DFT results

## Ti12In2TlSn [P-6m2]
MACE-MPA-0 (machine-learned potential) results
atomic volume: 18 A^3/atom

## TaWS4 [P-6m2], at the lattice parameters of TaWSe4
rev-vdW-DF2 results
nearest-neighbor distance averaged over all atoms: 2.480 Å
⟨d⟩ from the S site to its 3 NNs: 2.480 Å

## ZnTiPt2 [Fm-3m]
PET-OMAD-S (machine-learned potential) results
atomic volume: 15 A^3/atom

## WO3 [Cmcm], -1% uniaxial strain along [100]
GGA-PBE results
remark: doubtful
hole eff. mass (directional harmonic avg.): 1.637 m_e

## PbSi5C6 [P3m1]
GFN1-xTB (tight binding) results
C13: 77.83 GPa
C33: 400.8 GPa
C44: 96.31 GPa

## AuAsSn2O6 [Pmm2]
GGA-PBE results
crystal density: 7.354 g/cm³
nearest-neighbor distance averaged over all atoms: 2.055 Å
cell length a: 3.984 Å
b lattice parameter: 8.439 Å
c-axis lattice parameter: 4.066 Å
⟨d⟩ from the As site to its 2 NNs: 1.889 Å

## Pb2ZrTiO6 [Pmm2], initial symmetry Pmm2
GGA-PBEsol results
remark: doubtful
m_e*: 0.99 m_e

## Fe3ZnC [Pm-3m]
r²SCAN results
N(E) within ~0.2 eV of E_F: 0.765 states/eV per atom
spin polarization near the Fermi level: -61.62 %
largest on-site spin moment: 2.410 Bohr magnetons

## LaAsTe3 [P21/m]
PET-MAD-S 1.6 (machine-learned potential) results
enthalpy of formation: -0.9 eV per atom

## PbZnTe2 [P-6m2]
rev-vdW-DF2 results
atomic volume: 39 A^3/atom

## wurtzite CdTe [P63mc]
GGA-PBEsol results
K_0: 42 GPa
measured: CdTe (zincblende, F-43m): bulk modulus 42 GPa

## ZrPI [P3m1]
PET-MAD-S 1.6+D3(BJ) (machine-learned potential) results
atomic volume: 28 A^3/atom

## Ti2HgC2 [P4mm]
DFT-LDA results
enthalpy of formation: 0.0 eV per atom

## beta-Pt2Si, -3% equibiaxial strain in (0001)
GGA-PBEsol results
calculated band gap: 0.0 eV

## anatase HfO2 [I41/amd]
GGA-PBEsol results
enthalpy of formation: -3.6 eV per atom
measured: HfO2 (monoclinic, P21/c): formation enthalpy -1144.7 kJ/mol (298 K)

## RbMnSe2O6 [P63mc]
PBE+U results
enthalpy of formation: -1.6 eV per atom

## ordered Zr0.5Ti0.5Ge [Pmmn], at p = 6 GPa
GGA-PBEsol results
cell length a: 3.736 Å
b lattice parameter: 7.406 Å
c-axis lattice parameter: 4.747 Å
crystal density: 7.190 g/cm³
nearest-neighbor distance averaged over all atoms: 2.618 Å
minimum first-shell distance around Ge: 2.588 Å

## Ni3In2 [R-3m]
SCAN results
N(E) within ~0.2 eV of E_F: 0.485 states/eV per atom

## MoN [P63mc], at p = 8 GPa
GGA-PBEsol results
N(E) within ~0.2 eV of E_F: 0.662 states/eV per atom
mean Fermi velocity ⟨v_F⟩: 3.964 10⁵ m/s

## TiNbGe2Si2 [C2]
r²SCAN results
N(E) within ~0.2 eV of E_F: 0.261 states/eV per atom

## TiNb2N3 [Immm], -1% axial strain in the [001] direction
GGA-PBE results
largest Nb–ligand distance in the first coordination shell: 2.218 Å
average lateral strain: 0.322 %

## h-BN, -2.4% [11-20] uniaxial strain, lateral dimensions fixed
rev-vdW-DF2 results
remark: without LO-TO splitting
highest phonon wavenumber at q = 0 (without LO–TO splitting): 1424 cm^-1
measured: unstrained BN (hexagonal, P63/mmc): highest zone-centre phonon 1370 cm⁻¹ (Lorentz oscillator parameters from literature infrared data)

## YSc4AlN6 [Cm]
r²SCAN results
calculated E_g (direct): 0.641 eV

## HgZnS2 [P3m1], +2% biaxial strain in the (11-20) plane, other dimensions held
Stillinger-Weber (force field) results
strain energy per atom: 9.706 meV per atom
average in-plane stress (σ_xx + σ_yy)/2 (tensile > 0): 3.229 GPa

## InSbS4 [Cmmm]
PET-OMAD-S (machine-learned potential) results
atomic volume: 23 A^3/atom

## Sc2Te3, 2D sheet, uniaxial ε = +1% along the shortest lattice translation
HSE results
VBM depth below vacuum: 5.8 eV

## SnMgS2 [P4mm], at p = 2 GPa
rev-vdW-DF2 results
cell length a: 4.862 Å
c-axis lattice parameter: 3.853 Å
crystal density: 3.777 g/cm³
nearest-neighbor distance averaged over all atoms: 2.540 Å
minimum first-shell distance around Mg: 2.459 Å
largest Mg–ligand distance in the first coordination shell: 2.459 Å

## ordered Sn0.4Si0.6C [R3m], +1% equibiaxial strain in (10-10)
GGA-PBEsol results
hole eff. mass (directional harmonic avg.): 0.462 m_e
strain energy per atom: 3.130 meV per atom
average in-plane stress (σ_xx + σ_yy)/2 (tensile > 0): 4.046 GPa

## Tl2NiPbTe4 [I-42m]
revPBE results
N(E) within ~0.2 eV of E_F: 0.693 states/eV per atom

## MgCuZn [Imma], +1% axial strain in the [100] direction
SevenNet-0 (machine-learned potential) results
strain energy per atom: 0.249 meV per atom
axial stress under uniaxial loading (tensile positive): 0.510 GPa

## TiNbGe4 [F222]
DFT-LDA results
N(E) within ~0.2 eV of E_F: 0.367 states/eV per atom

## PtTe [R-3m]
vdW-DF-cx results
atomic volume: 23 A^3/atom
measured: volume 22.65 Å³/atom (diffraction)